Calculated properties

compound, symmetry, system, method, remark, result, expt.
Al4AsP2Sb, "Pmm2, no. 25", -, PET-MAD-S 1.6 (machine-learned potential), doubtful, "κl,avg (300 K) 35.15 W m⁻¹ K⁻¹; average κL at 300 K (isotopically pure) 35.68 W m⁻¹ K⁻¹", -
B19 TiAu, Pmma, +1.5% biaxial strain in the (001) plane, MS-PBEl, -, "near-Fermi-level density of states (DOS, window half-width ≈ 0.2 eV) 0.794 states/eV per atom; average electron speed at the Fermi level 3.495 10⁵ m/s; spin polarization near the Fermi level 12.01 %; maximum atom-resolved spin moment 0.862 μB; E_strained − E_unstrained 4.610 meV atom⁻¹; average in-plane stress (tensile positive) 3.145 GPa", "unstrained TiAu (orthorhombic Pmma): ordered moment 0.15 μB (for Ti, neutron diffraction)"
CSi6Sn3, "Imm2, no. 44", at 2 GPa, HSE03, -, theoretical energy band gap 0.00 eV, -
CaCdK2Sb2, "P-4m2, no. 115", -1.2% uniaxial strain along [100], PET-MAD-S 1.6 (machine-learned potential), -, E_strained − E_unstrained 0.677 meV atom⁻¹; applied uniaxial stress (σ > 0 for tension) -0.522 GPa, -